Simulation summary

Calculations on a (100)-oriented surface of SnI2Cl2 (space group C2/c, No. 15) with r2SCAN+rVV10 yield an E_surf of 0.09 J/m^2.
Calculations on YBr2Cl (space group C2/m, No. 12) with HSE06 hybrid DFT yield a calculated minimum direct energy gap of 5.04 eV.
With r2SCAN meta-GGA, we obtain for a (001)-oriented surface of Co4Fe5Ge (space group C2/m, No. 12) a vacuum work function of 4.60 eV.
Calculations on the (100) surface of Mg2Ir6B (space group Fm-3m) with r2SCAN meta-GGA yield a vacuum work function of 4.04 eV.
With PBEsol+DMFT at 600 K, paramagnetic, we obtain for perovskite MoCaO3 a largest equal-time local moment along one axis in DMFT of 1.97 μB, a largest long-lived local moment along one axis in paramagnetic DMFT of 1.15 μB and a calculated energy gap of the paramagnetic state from dynamical mean-field theory of 0.0 eV.
With r2SCAN meta-GGA, we obtain for A15 V3Si (space group Pm-3n, No. 223) a shear modulus of 87 GPa and an elastic modulus of 228 GPa. Measurements on V3Si (Pm-3n) find a Young's modulus of 213 GPa (ultrasonic).
With r2SCAN meta-GGA, we obtain for Ni3Fe5Y2B2 (space group P6mm, No. 183) a bulk modulus K of 152 GPa.
With classical Monte Carlo in a field (on HSE06's couplings and r2SCAN's moments), we obtain for Cr2MgS4 (space group Fd-3m, No. 227) a maximum magnetocaloric entropy change per unit volume at 5 T of 30.1 mJ/(cm³ K) and a peak specific magnetic entropy change (ΔB = 5 T) of 9.3 J/(kg K).
Calculations on In2Ra3O5F2 (space group I4/mmm, No. 139) with r2SCAN meta-GGA yield a volume of 17.5 Å^3/atom.
Calculations on BaHBr (space group P4/nmm) with r2SCAN meta-GGA yield a bulk modulus K of 32 GPa.
Calculations on Ti4Tc3Pt (space group Pmmm) with r2SCAN meta-GGA yield a magnetic moment per atom of 0.00 μB/atom.
With TASK, we obtain for Cu2SiS3 (space group P21/c) a calculated min. direct gap minus Eg (TASK mGGA) of 0.18 eV.